Li5CoN3 (C2/m), neutral N vacancy, N-rich by r2SCAN → defect formation energy 1.02 eV
tetragonal intermetallic NiRh2Pt2(105) (I4/mmm) by r2SCAN → work function 5.17 eV
tetragonal intermetallic BaAl4 (I4/mmm) by r2SCAN → energy of formation -0.28 eV per atom [measured: formation enthalpy -28 kcal/mol (298 K)]
tetragonal thorium titanium oxide (ThTiO4) (I4_1/amd) by r2SCAN → density 6.38 g/cm³, energy above competing phases 33 meV/atom, cohesive energy 7.39 eV/atom
tetragonal magnesium hafnium nitride (Mg6Hf9N16) (I-42m), (001) face by r2SCAN → surface energy 1.40 J/m²
trigonal Bi2O12Te3 (P-3m1) by r2SCAN → bulk modulus 78 GPa
Li2MnTe2 (R3m) by r2SCAN → net moment 0.00 μB per atom
Ti2CBi2 (P-3m1) by r2SCAN+rVV10 → volume 19.7 Å³ per atom
monoclinic ClCrI (Cm) by r2SCAN+U+rVV10 → energy of formation -0.92 eV per atom
orthorhombic nickel phosphide (Ni8P) (Cmmm), (110) face by LDA → surface energy 2.52 J/m²
2H-tungsten sulfoselenide, neutral vacant W site by r2SCAN+rVV10 → change of the net moment by a vacancy 0.00 μB
orthorhombic cesium gold uranium selenide (CsAuUSe3) (Cmcm) by r2SCAN+rVV10 → mean surface energy of the equilibrium shape 0.46 J/m², share of the equilibrium shape on its main form of face 40 %, flatness of the equilibrium shape 1.46, elongation of the equilibrium shape 1.2, sphericity of the equilibrium shape 0.88, formation energy of a 5 nm particle -1.147 eV per atom
Li2MgSiTe4 (I-4) by r2SCAN → energy of formation -0.76 eV per atom
fluorite-type cobalt disilicide (Fm-3m), dilute solid solution of antimony by r2SCAN → heat of solution of Sb 1.48 eV, heat of solution of Sb at saturation 1.48 eV, change of volume by one atom of Sb 10.0 Å³, excess of the heat at saturation over that from the element 0.00 eV
KBa(NH)(NH2) (P21/m) by vdW-DF3-opt2 → volume 14.8 Å³ per atom
cubic sodium calcium orthosilicate (Na2CaSiO4) (P2_13) by r2SCAN → density 2.89 g/cm³, energy above competing phases 65 meV/atom, cohesive energy 5.20 eV/atom [measured: density 2.79 g/cm³ (isometric)]
cubic titanium iron cobalt germanide (Ti2FeCo3Ge2) (Pn-3m), neutral vacant Fe site, μ_Fe at the Fe-rich limit by r2SCAN → defect formation energy -0.32 eV
cubic nickel silicide (Ni7Si) (Fm-3m), (111) face by r2SCAN (remark: on the Ni side of (111), next to Ni) → barrier to splitting gaseous CH4 in r2SCAN 0.84 eV, energy of CH4's fragments side by side in r2SCAN 0.05 eV, transition-state energy for splitting CH4 in r2SCAN 0.84 eV
rhombohedral barium magnesium niobium oxide (Ba7Mg2Nb6O24) (R-3m) by HSE06 → computed band gap 4.03 eV
hexagonal beryllium tungsten nitride (Be3WN4) (P6_3mc) by r2SCAN → net moment 0.00 μB per atom
rocksalt zirconium monoarsenide by r2SCAN → shear modulus 68 GPa, Young's modulus 173 GPa
orthorhombic rubidium phosphide (Rb4P3) (Cmcm), (021) face by RPBE (remark: relaxed again to a c axis 8% longer than its try's) → adsorption energy of N by RPBE 0.16 eV
monoclinic strontium copper oxide (SrCu2O2) (C2/m) by r2SCAN → energy of formation -1.45 eV per atom
hexagonal Sb2Te (P-3m1) by r2SCAN+rVV10 → energy of formation -0.07 eV per atom
monoclinic K4Sb6Te6Ti9 (Pm) by r2SCAN+rVV10 → density 5.11 g/cm³, energy above competing phases 93 meV/atom, cohesive energy 3.93 eV/atom, states at Fermi level 0.30 per eV per atom
LiBe2BO4 (I-4), (102) surface by r2SCAN → surface energy 1.12 J/m²
tetragonal chromium disilicide (CrSi2) (I4/mmm) by LDA → volume 11.4 Å³ per atom [measured: CrSi2 (P6422): volume 12.02 Å³/atom (diffraction)]
Li2Ba3(O2)4 (P-1) by HSE06 → energy of formation -1.72 eV per atom
TaGaAs (P4/nmm) by r2SCAN → net moment 0.00 μB per atom
orthorhombic magnesium molybdenum oxide (MgMo2O5) (Cmcm) by r2SCAN+U → energy of formation -2.21 eV per atom
triclinic AsBr8Cl24I12Sb3 (P-1) by HSE06 → computed band gap 1.31 eV
orthorhombic zirconium cobalt silicide (ZrCoSi) (Pnma) by r2SCAN → bulk modulus 165 GPa